* Nb2ON2F (C2/m): DFT (r2SCAN) shear modulus of elasticity 56 GPa, Young's modulus (Y) 147 GPa
* NbP (I41md): DFT (r2SCAN) shear modulus of elasticity 117 GPa, Young's modulus (Y) 292 GPa
* SbSeS5 (P1): r2SCAN+rVV10 shear modulus of elasticity 5 GPa, Young's modulus (Y) 12 GPa
* HfW2N4 (Pmc21): DFT (r2SCAN) shear modulus of elasticity 96 GPa, Young's modulus (Y) 258 GPa
* TaC (P63/mmc): r2SCAN+rVV10 shear modulus of elasticity 228 GPa, Young's modulus (Y) 561 GPa [measured: TaC (B1, Fm-3m): shear modulus = 220 GPa (300 K); TaC (Fm-3m): Young's modulus = 560 GPa]
* NOF (Pnma): r2SCAN+rVV10 shear modulus of elasticity 6 GPa, Young's modulus (Y) 15 GPa
* Hf27N26 (Fm-3m): DFT (r2SCAN) shear modulus of elasticity 163 GPa, Young's modulus (Y) 408 GPa
* TaSi2 (Fddd): DFT (r2SCAN) shear modulus of elasticity 127 GPa, Young's modulus (Y) 307 GPa [measured: TaSi2 (P6222): Young's modulus = 357 GPa; TaSi2 (P6422): shear modulus = 151 GPa (295 K, resonant ultrasound spectroscopy)]
* BaSr3Cu2O6 (Pmm2): DFT (r2SCAN) shear modulus of elasticity 53 GPa, Young's modulus (Y) 136 GPa
* CsAlSe2 (C2/c): DFT (r2SCAN) shear modulus of elasticity 7 GPa, Young's modulus (Y) 19 GPa
* LiCa3Al6O12 (Cmm2): DFT (r2SCAN) shear modulus of elasticity 28 GPa, Young's modulus (Y) 69 GPa
* TiVC2 (Pmmn): DFT (r2SCAN) shear modulus of elasticity 212 GPa, Young's modulus (Y) 512 GPa
* RhPO4 (Cmcm): DFT (r2SCAN) shear modulus of elasticity 82 GPa, Young's modulus (Y) 206 GPa
* cubic Y2O3 (Ia-3): DFT (r2SCAN) shear modulus of elasticity 66 GPa, Young's modulus (Y) 173 GPa [measured: shear modulus = 66.3 GPa (single crystal, 295 K, Brillouin spectroscopy), Young's modulus = 165 GPa (cubic, ceramic)]
* Ga2Al3Ge10P5 (Pmm2): DFT (r2SCAN) shear modulus of elasticity 54 GPa, Young's modulus (Y) 133 GPa
* ScCoB2 (Cmcm): DFT (r2SCAN) shear modulus of elasticity 153 GPa, Young's modulus (Y) 370 GPa
* Mg5Ga6O14 (Pmma): DFT (r2SCAN) shear modulus of elasticity 97 GPa, Young's modulus (Y) 246 GPa
* Sm3Cu2O6 (I4/mmm): DFT (r2SCAN) shear modulus of elasticity 50 GPa, Young's modulus (Y) 136 GPa
* NaBaAsSe3 (P-3): r2SCAN+D3 shear modulus of elasticity 9 GPa, Young's modulus (Y) 25 GPa
* GaAlS3 (Cc): DFT (r2SCAN) shear modulus of elasticity 26 GPa, Young's modulus (Y) 63 GPa
* HfPdAu (I4mm): DFT (r2SCAN) shear modulus of elasticity 67 GPa, Young's modulus (Y) 177 GPa
* BaGe2Te3Se2 (Fd-3m): r2SCAN+rVV10 shear modulus of elasticity 16 GPa, Young's modulus (Y) 40 GPa
* MnCu7 (C2/m): DFT (r2SCAN) shear modulus of elasticity 57 GPa, Young's modulus (Y) 151 GPa
* Li3Cu (Pnma): DFT (r2SCAN) shear modulus of elasticity 9 GPa, Young's modulus (Y) 24 GPa